Simulation summary

| compound | space group | system | measured | functional | remark | result |
|---|---|---|---|---|---|---|
| monoclinic Cr₃Te₄ | - | ε_biax = -3% in the (010) plane, all other strains zero | unstrained Cr3Te4 (monoclinic, C2/m): saturation moment per atom = 0.986 μB | PBE | - | magnetic moment 1.40 μB per atom |
| monoclinic ordered Ta₀.₂Nb₀.₈N | C2/m | under an applied pressure of 15 GPa | - | optB88-vdW | - | volume 10.5 Å³ per atom |
| monoclinic ordered Hf₀.₅Zr₀.₅O₂ | Pc | under an applied pressure of 12 GPa | - | GLLB-SC | - | hole mass (harmonic mean over directions) 1.447 m_e |
| HfSSe | - | two-dimensional crystal, +0.5% in-plane biaxial strain | - | PBEsol | - | energy relative to the unstrained cell 0.477 meV/atom; mean in-plane stress, positive in tension 0.458 N/m |
| orthorhombic TiNb₂N₃ | Immm | - | - | PBE | - | longest distance from Nb to its first shell of neighbours 2.227 Å |
| tetragonal BiGaO₃ | I4/mcm | with the lattice vectors of LuGaO₃ | - | PBEsol | - | electron effective mass 0.23 electron masses |
| rhombohedral Ti₃V₂CN₄ | R-3m | - | - | GFN1-xTB (tight binding) | - | volume 8.5 Å³ per atom |
| monoclinic HfTiW₂Si₄ | Pm | - | - | PET-OMat-S (machine-learned potential) | - | bulk modulus 186 GPa |
| Cu2FeSnS4 | Fmm2 | -1.5% biaxial strain in the (001) plane | - | SevenNet-l3i5 (machine-learned potential) | - | energy relative to the unstrained cell 1.799 meV/atom; mean in-plane stress, positive in tension -0.969 GPa |
| tetragonal HfNiZn₅ | P4/mmm | - | - | PBEsol | - | formation energy -0.19 eV per atom |
| hexagonal Os | P6₃/mmc | -1% [11-20] uniaxial strain | - | PET-OMat-S (machine-learned potential) | - | lowest optical phonon at the zone centre (negative if imaginary) 158.9 cm⁻¹ |
| SnI₂ | - | two-dimensional crystal | - | r2SCAN | doubtful: it includes the strain energy of another functional's geometry | formation energy -0.68 eV per atom |
| orthorhombic BaVO₂S | Pmm2 | treated as non-magnetic | - | PBEsol | - | lattice constant a 3.737 Å; lattice constant b 4.490 Å; lattice constant c 5.015 Å; density 4.979 g/cm³; mean distance to the nearest neighbour 2.119 Å |
| tetragonal InLiO | P4/mmm | under an applied pressure of 2.5 GPa | - | LDA | without LO-TO splitting | highest zone-center phonon 392 cm⁻¹ |
| Pb3HfSn2O9 | P4/mmm | - | - | mBJ | - | electron effective mass 0.42 electron masses |
| TiO₂(B) | - | +3% equibiaxial strain in (001) | unstrained TiO2 (P42/mnm): volume = 10.40 Å³/atom (diffraction) | PBEsol | - | volume 12.3 Å³ per atom |